How well do first-principles methods describe PrPdCd (P-62m)?

Volume: calculated: r²SCAN 23.27 Å³/atom | experiment: 22.76 Å³/atom (diffraction)